Simulation summary

Ni2SrAs2 (I4/mmm), +3% biaxial strain in the (100) plane by MACE-MPA-0 (machine-learned potential) (remark: without LO-TO splitting) => highest optical phonon frequency at Γ 187 1/cm
NiSbAs (Pmn21) by r2SCAN meta-GGA (remark: without LO-TO splitting) => highest optical phonon frequency at Γ 263 1/cm
LaTeSe2O (P4/nmm) by DFT (PBEsol) (remark: without LO-TO splitting) => highest optical phonon frequency at Γ 438 1/cm
half-Heusler IrTiAs (F-43m) by DFT (PBEsol) (remark: without LO-TO splitting) => highest optical phonon frequency at Γ 256 1/cm
NiSiGe (Pmn21) by r2SCAN meta-GGA (remark: without LO-TO splitting) => highest optical phonon frequency at Γ 384 1/cm
GeBi2S4 (R-3m), at 1.5 GPa by DFT-LDA (remark: without LO-TO splitting) => highest optical phonon frequency at Γ 281 1/cm
ThLiNS (R-3m), on the lattice of LiThNSe by r2SCAN meta-GGA (remark: without LO-TO splitting) => highest optical phonon frequency at Γ 560 1/cm
ordered In0.2Ga0.6Al0.2Sb (R3m), +2% biaxial strain in the (0001) plane by GAM (remark: without LO-TO splitting) => highest optical phonon frequency at Γ 287 1/cm
YZn2Ge (Amm2) by DFT (PBEsol) (remark: without LO-TO splitting) => highest optical phonon frequency at Γ 224 1/cm
ordered Mg0.2Hg0.8Se0.2Te0.8 (Imm2), at 2 GPa by DFT (PBEsol) (remark: without LO-TO splitting) => highest optical phonon frequency at Γ 291 1/cm
α-FeBiO3, -3% biaxial strain in the (0001) plane, other dimensions held by HSE06 hybrid DFT (remark: without LO-TO splitting) => highest optical phonon frequency at Γ 723 1/cm [expt.: unstrained FeBiO3 (rhombohedral R3c): highest zone-centre phonon = 525 cm⁻¹ (bulk sample, E mode, Raman spectroscopy)]
CuAu-ordered Ga0.5Al0.5As (P-4m2), at 2 GPa by DFT (PBEsol) (remark: without LO-TO splitting) => highest optical phonon frequency at Γ 378 1/cm
In2CuAgTe4 (I-42m), -1% biaxial strain in the (001) plane by r2SCAN meta-GGA (remark: without LO-TO splitting) => highest optical phonon frequency at Γ 178 1/cm
Ni5Nb (Cmmm) by MACE-MPA-0 (machine-learned potential) (remark: without LO-TO splitting) => highest optical phonon frequency at Γ 251 1/cm
TlMgO6I (P312), at 4 GPa by DFT (PBEsol) (remark: without LO-TO splitting) => highest optical phonon frequency at Γ 703 1/cm
AgAuS (P21/m), +2% biaxial strain in the (100) plane, other dimensions held by r2SCAN+D3(BJ) (remark: without LO-TO splitting) => highest optical phonon frequency at Γ 315 1/cm
ordered ZnS0.5Se0.25Te0.25 (P-4m2) by r2SCAN meta-GGA (remark: without LO-TO splitting) => highest optical phonon frequency at Γ 309 1/cm
orthorhombic SiS2 (Ibam), +1.5% uniaxial strain along [100] by PET-MAD-S 1.6+D3(BJ) (machine-learned potential) (remark: without LO-TO splitting) => highest optical phonon frequency at Γ 627 1/cm [expt.: unstrained SiS2 (bulk chain structure of edge-sharing tetrahedra, Ibam): highest zone-centre phonon = 630 cm⁻¹ (Raman)]
NbGaO4 (I-4) by PET-MAD-S 1.6 (machine-learned potential) (remark: without LO-TO splitting) => highest optical phonon frequency at Γ 998 1/cm
RbBr2 (I4/mmm) by PET-OMAD-S (machine-learned potential) (remark: without LO-TO splitting) => highest optical phonon frequency at Γ 227 1/cm
Ga2Au2ScCa (P-3m1) by PET-OMAD-S (machine-learned potential) (remark: without LO-TO splitting) => highest optical phonon frequency at Γ 218 1/cm
CdSiN2 (I-42d), at 6 GPa by DFT (PBEsol) (remark: without LO-TO splitting) => highest optical phonon frequency at Γ 928 1/cm
Li2KAs (R3m) by PET-OMat-S (machine-learned potential) (remark: without LO-TO splitting) => highest optical phonon frequency at Γ 426 1/cm
ordered Sn0.2Ge0.8 (R3m), -1.6% uniaxial strain along [0001] by DFT (PBEsol) (remark: without LO-TO splitting) => highest optical phonon frequency at Γ 276 1/cm